Experimentally, InTaO4 (P2/c) has a volume of 11.98 Å³/atom (diffraction). InTaO4 (indium tantalate) (F-43m, No. 216) was studied in MACE-MPA-0+D3(BJ) (machine-learned potential), where its mean atomic volume equals 30 Å³/atom. ordered Si0.5Ge0.125Sn0.375 (Pmm2, No. 25) (+1.6% biaxial strain in the (010) plane) was studied in r2SCAN meta-GGA, where its mean atomic volume equals 26 Å³/atom.